* Ti4Ta4SiGe3 (space group Amm2), +1.2% biaxial strain in the (100) plane: DFT-r2SCAN min. optical phonon freq. at Γ (imag. as negative) -45.62 cm-1
* cubic Cs<sub>3</sub>OI (space group Pm-3m), on the lattice of Rb3OI: DFT-r2SCAN min. optical phonon freq. at Γ (imag. as negative) -93.42 cm-1
* 8H-SiC, at 4 GPa: DFT-PBEsol min. optical phonon freq. at Γ (imag. as negative) 109.5 cm-1, orientationally averaged electronic relative permittivity ε<sub>r</sub>,∞ 7.118, direction-averaged n(0) 2.668, optical birefringence (extraordinary minus ordinary) 0.039; vs experimental value: SiC (8-layer polytype, P63mc): size of the birefringence 0.0377 (doped, at 584 nm, interference fringes in a prism); SiC (phase not stated) at ambient pressure: refractive index 2.68 (average); SiC (zincblende, F-43m) at ambient pressure: electronic permittivity 6.48
* ScZn3InO6 (space group R3m), at 4 GPa: DFT-PBEsol min. optical phonon freq. at Γ (imag. as negative) 52.65 cm-1, orientationally averaged electronic relative permittivity ε<sub>r</sub>,∞ 4.672, direction-averaged n(0) 2.161
* IrRhIn2 (space group Fm-3m): DFT-PBEsol min. optical phonon freq. at Γ (imag. as negative) 114.9 cm-1
* ScTlS2 (space group R-3m): DFT-r2SCAN min. optical phonon freq. at Γ (imag. as negative) 52.74 cm-1, κ<sub>l</sub>,avg (300 K) 2.215 W/m-K, lattice thermal conductivity κ<sub>⊥</sub> (normal to c) at 300 K 2.822 W/m-K, c-axis phonon thermal conductivity κ<sub>ph</sub> at T = 300 K 1.003 W/m-K, Tr(κ<sub>L</sub>)/3 at 300 K with zero isotopic mass variance 2.223 W/m-K
* chalcopyrite MgSiAs<sub>2</sub>: DFT-PBEsol min. optical phonon freq. at Γ (imag. as negative) 71.01 cm-1, κ<sub>l</sub>,avg (300 K) 11.76 W/m-K, lattice thermal conductivity κ<sub>⊥</sub> (normal to c) at 300 K 12.07 W/m-K, c-axis phonon thermal conductivity κ<sub>ph</sub> at T = 300 K 11.15 W/m-K, Tr(κ<sub>L</sub>)/3 at 300 K with zero isotopic mass variance 11.88 W/m-K
* B4P3Sb (space group Amm2), +1.5% uniaxial strain along [001]: DFT-r2SCAN min. optical phonon freq. at Γ (imag. as negative) 138.6 cm-1, κ<sub>l</sub>,avg (300 K) 148.3 W/m-K, Tr(κ<sub>L</sub>)/3 at 300 K with zero isotopic mass variance 167.3 W/m-K
* Heusler MnCo<sub>2</sub>Si, +4.5% biaxial strain in the (110) plane, other dimensions held: DFT-r2SCAN min. optical phonon freq. at Γ (imag. as negative) 222.2 cm-1
* tetragonal LaYPt<sub>2</sub>B<sub>2</sub>N<sub>2</sub> (space group P4mm): PET-OMat-S (machine-learned potential) min. optical phonon freq. at Γ (imag. as negative) 37.08 cm-1
* Rb2K2CdBi2 (space group R-3m): DFT-PBEsol min. optical phonon freq. at Γ (imag. as negative) 15.92 cm-1
* tetragonal TiRuCu<sub>2</sub> (space group P4/mmm): DFT-HSE06 min. optical phonon freq. at Γ (imag. as negative) 164.1 cm-1
* PtBiTe (space group Pmn21): PET-OMAD-S (machine-learned potential) min. optical phonon freq. at Γ (imag. as negative) 45.62 cm-1
* rhombohedral Lu<sub>2</sub>BiSbO<sub>6</sub> (space group R3), -1% biaxial strain in the (0001) plane: DFT-r2SCAN min. optical phonon freq. at Γ (imag. as negative) 51.93 cm-1, orientationally averaged electronic relative permittivity ε<sub>r</sub>,∞ 4.150, direction-averaged n(0) 2.037, optical birefringence (extraordinary minus ordinary) -0.046
* rhombohedral Mg<sub>2</sub>Zn<sub>3</sub>O<sub>5</sub> (space group R3m): DFT-PBEsol min. optical phonon freq. at Γ (imag. as negative) 61.40 cm-1
* trigonal Ti<sub>2</sub>TaC<sub>3</sub> (space group P-3m1): PET-OMat-S (machine-learned potential) min. optical phonon freq. at Γ (imag. as negative) 139.0 cm-1
* beta-PbO<sub>2</sub> (space group P4<sub>2</sub>/mnm): DFT-PBEsol min. optical phonon freq. at Γ (imag. as negative) -25.42 cm-1
* tetragonal Cd<sub>4</sub>S<sub>2</sub>SeTe (space group I-42m): DFT-PBEsol min. optical phonon freq. at Γ (imag. as negative) 43.92 cm-1
* CaSn2Sb (space group P4/mmm), -3% biaxial strain in the (001) plane: DFT (LDA) min. optical phonon freq. at Γ (imag. as negative) 57.36 cm-1
* orthorhombic Al<sub>5</sub>PAsSb<sub>3</sub> (space group Imm2), at 1 GPa: DFT-PBEsol min. optical phonon freq. at Γ (imag. as negative) 50.49 cm-1
* monoclinic Pb<sub>2</sub>Sn<sub>2</sub>HgTe<sub>5</sub> (space group Cm): DFT-r2SCAN min. optical phonon freq. at Γ (imag. as negative) 13.36 cm-1
* Au4SiP (space group R-3m): DFT-PBEsol min. optical phonon freq. at Γ (imag. as negative) 42.13 cm-1, ab-plane electron-phonon resistivity at 300 K 22.53 uOhm cm, c-axis ρ<sub>e</sub>-ph at 300 K 27.49 uOhm cm, total EPC strength λ 0.812, electronic mean free path ℓ at 300 K 4.423 nm
* SrPdPt2O6 (space group Cmmm), +3% biaxial strain in the (100) plane: SevenNet-0 (machine-learned potential) min. optical phonon freq. at Γ (imag. as negative) 80.73 cm-1
* scheelite-type YVO<sub>4</sub>, -1% uniaxial strain along [001]: DFT-PBEsol min. optical phonon freq. at Γ (imag. as negative) 150.2 cm-1, orientationally averaged electronic relative permittivity ε<sub>r</sub>,∞ 5.094, direction-averaged n(0) 2.257, optical birefringence (extraordinary minus ordinary) -0.101; vs experimental value: unstrained YVO4 (tetragonal, I41/amd): size of the birefringence 0.23 (single crystal, at 589 nm); unstrained YVO4 (zircon type, I41/amd): refractive index 1.98 (at 589 nm, synthetic)